MoPt2-type VPt2 (Immm), -1% biaxial strain in the (001) plane by MEAM (force field) (remark: without LO-TO splitting) -> highest-frequency Γ mode without LO–TO splitting 256 cm^-1
Pt3Cd (Pm-3m), on the lattice of Pt3In by HSE06 -> calculated band-gap energy 0.00 eV
tetragonal PdSc3N (#140) by r2SCAN -> volume per atom 16.6 Å^3/atom
tetragonal CuNa2AsS4 (#121) by PBEsol (remark: without LO-TO splitting) -> highest-frequency Γ mode without LO–TO splitting 373 cm^-1
hexagonal SnSeTe (#186) by MS-B86bl -> average DOS within approximately ±0.2 eV of the Fermi level 0.266 states/eV per atom
zinc-blende CdSe (F-43m), -2.4% uniaxial strain along [111] by DD-r2SCANH -> calculated band-gap energy 1.47 eV [lab value: unstrained CdSe (sphalerite, F-43m): band gap = 1.7 eV (300 K, direct)]
monoclinic CdAg2GeSeTe3 (#8) by MACE-MPA-0 (machine-learned potential) -> formation energy -0.24 eV/atom
HfV2C2 (R-3m) by SevenNet-l3i5 (machine-learned potential) (remark: without LO-TO splitting) -> highest-frequency Γ mode without LO–TO splitting 609 cm^-1
monoclinic WNbTa4 (#12) by r2SCAN (remark: without LO-TO splitting) -> highest-frequency Γ mode without LO–TO splitting 210 cm^-1
C40 TaSi2 (#181) by HISS+SOC -> calculated band-gap energy 0.00 eV [lab value: band gap = 0 eV (a metal, no gap)]
cubic GaRu2Nb (#225), on the lattice of VRu2Ga by SevenNet-l3i5 (machine-learned potential) -> frequency of the lowest Γ-point optical mode (negative values denote imaginary frequencies) 182.4 cm^-1
Zr2TaSi6 (C222) by PBEsol -> frequency of the lowest Γ-point optical mode (negative values denote imaginary frequencies) 107.0 cm^-1, λ 0.280, electron mean free path λ (300 K) 13.00 nm